DFT results

## Ga1 Na1 Te2 [P-4m2, #115], biaxially strained by +0.5% in the (001) plane
r2SCAN results
average volume per atom: 34.3 Å³/atom

## SnPt2S2Se4 [P3m1], -2.4% uniaxial strain along [1-100]
rev-vdW-DF2 results
DOS near EF (about ±0.2 eV): 0.134 states/eV per atom
strain energy: 4.119 meV atom⁻¹
σ_uniaxial (tensile > 0): -2.516 GPa

## Ca1 Ga2 Ge1 O6 [R-3, #148]
PBEsol results
remark: doubtful
hole conductivity effective mass (directional harmonic mean): 1.646 m0

## Ag1 In3 P2 Te2 [P-4m2, #115]
PBEsol+D3(BJ) results
calculated electronic band gap: 0.00 eV

## Al1 Mn2 Pb1 [P4/mmm, #123]
HSE03 results
remark: doubtful: the cells may differ in a second way, such as a distortion that only some of them made, so their differences needn't come from the stated change
net magnetization: 1.94 μB/atom

## Cr1 Mn3 Ni2 [Amm2, #38], biaxially strained by +0.8% in the (001) plane
r2SCAN results
maximum first-shell Mn–neighbour separation r_max: 2.522 Å
out-of-plane strain ε⊥ for the (001) orientation: -0.726 %

## CaV2In4 [I4/mmm], on the lattice of CaTi2In4
PBEsol results
net magnetization: 0.18 μB/atom

## Al1 Ga1 Pd2 Sr1 [I-4m2, #119]
r2SCAN results
calculated electronic band gap: 0.00 eV

## 1T-PdSe2, initial space group C2/m
LDA results
remark: doubtful: it includes the strain energy of another functional's geometry
energy difference ΔE with respect to the Pnnm phase: -59.98 meV atom⁻¹

## ordered In0.75Al0.25Sb [P2/m, #10]
OFR2 results
calculated electronic band gap: 0.00 eV

## Ge1 Hf1 Mn1 Rh1 [F-43m, #216]
BLYP results
remark: without LO-TO splitting
highest phonon wavenumber at q = 0 (without LO–TO splitting): 203 cm⁻¹

## Cu4P3S4 [P-1], -2.4% biaxial strain in the (001) plane, other dimensions held
r2SCAN results
avg. NN distance rNN: 2.133 Å
shortest Cu–neighbor distance in the first coordination shell: 2.174 Å
maximum first-shell Cu–neighbour separation r_max: 2.892 Å

## B4 Ta3 [Immm, #71], uniaxial strain ε = +1.5% along [001]
PBEsol results
average volume per atom: 10.3 Å³/atom
expt.: unstrained B4 Ta3 (Immm): volume 10.30 Å³/atom (diffraction)

## Ir1 Ni5 Ta1 Ti1 [Pmm2, #25], biaxially strained by -1.5% in the (010) plane
HSE06 results
calculated electronic band gap: 0.00 eV

## Cs2 S2 Se1 [Cmc2_1, #36], uniaxial strain ε = -2% along [001]
SevenNet-0 (machine-learned potential) results
strain energy: 0.476 meV atom⁻¹
σ_uniaxial (tensile > 0): -0.193 GPa

## Al1 Mo3 Nb3 Ta1 [R3, #146], biaxially strained by -1.5% in the (11-20) plane
MACE-MPA-0 (machine-learned potential) results
strain energy: 5.893 meV atom⁻¹
mean biaxial stress (tension positive): -3.764 GPa

## ScAgSi2 [P4/nmm]
PBEsol results
lowest q = 0 optical phonon frequency ν_opt (minus sign if imaginary): 93.07 cm⁻¹

## wolframite-type FeNbO4, biaxially strained by +1% in the (001) plane
PBEsol results
largest single-site spin moment (m_max): 3.965 μB
strain energy: 1.750 meV atom⁻¹
mean biaxial stress (tension positive): 2.843 GPa

## Ca3 Lu1 N1 P2 [Immm, #71]
MACE-MPA-0 (machine-learned potential) results
average volume per atom: 21.8 Å³/atom

## B4NP2As [P3m1]
sX-LDA results
calculated lowest direct bandgap: 0.506 eV

## Ag1 Al1 Li1 Sc1 Se4 [C2, #5]
PBE0 results
calculated electronic band gap: 3.84 eV

## WTiSi2C4 [P3m1], P3m1 order with 30% unlike pairs
rSCAN results
remark: doubtful: it includes the strain energy of another functional's geometry
energy difference ΔE with respect to the P3m1 arrangement having 20% dissimilar-atom pairs: 39.08 meV atom⁻¹

## Ag1 Mg1 Y2 [I-4m2, #119]
PBEsol results
heat of formation: -0.11 eV atom⁻¹

## Ga1 Mn1 Ni2 [Fm-3m, #225]
r2SCAN results
average volume per atom: 12.0 Å³/atom

## Bi3 S4 [R-3m, #166], biaxially strained by +0.8% in the (0001) plane
r²SCAN+D3(BJ) results
lattice parameter a: 4.222 Å
cell parameter along the c axis: 35.74 Å
density: 6.819 g/cm^3
avg. NN distance rNN: 2.788 Å
shortest Bi–neighbor distance in the first coordination shell: 2.731 Å
maximum first-shell Bi–neighbour separation r_max: 2.864 Å

## Mo5 Ta6 W1 [Immm, #71]
PBEsol results
bulk modulus B0: 250 GPa

## PdSiSe3 [C2/m]
DSH results
calculated electronic band gap: 2.13 eV

## orthorhombic KCNS, uniaxial strain ε = +1% along [100]
PBEsol results
lattice parameter a: 6.727 Å
b: 6.538 Å
cell parameter along the c axis: 7.486 Å
density: 1.960 g/cm^3
avg. NN distance rNN: 1.733 Å
shortest N–neighbor distance in the first coordination shell: 1.193 Å
expt.: KCNS (Pbcm): a = 6.66, b = 6.635, c = 7.58 Å (diffraction, on the paper's own axes); unstrained KCNS (Pbcm): density 1.9 g/cm³ (293 K)

## AmCl3 [P63/m]
HSE06 results
largest single-site spin moment (m_max): 5.822 μB

## Kr [Fm-3m, #225]
LDA results
strong-absorption onset (α = 10 μm⁻¹): 7.591 eV
reflectance R at λ = 589 nm: 5.258 %
refractive index at 589 nm: 1.595
optical constant k at λ = 589 nm: 0.000
refractive index at 193 nm: 1.810
optical constant k at λ = 193 nm: 0.000
expt.: Kr (solid, Fm-3m): refractive index 1.367 (at 589 nm, 67 K)

## Au3 P1 Se4 [Pmn2_1, #31]
r2SCAN results
average volume per atom: 24.8 Å³/atom

## Cu2 Fr1 Li1 Na2 P2 [C2/m, #12], pressure: 4 GPa
r2SCAN results
strong-absorption onset (α = 10 μm⁻¹): 1.560 eV
reflectance R at λ = 589 nm: 30.98 %
refractive index at 589 nm: 3.243
optical constant k at λ = 589 nm: 0.890
refractive index at 193 nm: 1.259
optical constant k at λ = 193 nm: 1.454